* Ga3AlN4 (Pm), +1.5% shear strain between [010] and [001]: HSE06@PBE calculated Eg^dir 3.707 eV [expt.: Ga3AlN4 (alloy, P63mc): band gap 3.95 eV (film, 106 nm, 300 K, spectroscopic ellipsometry)]
* wurtzite BP (P6₃mc): HSE06@PBE calculated Eg^dir 3.598 eV [expt.: BP (F-43m): smallest direct gap 4.25 eV (film, photo- and electroreflectance)]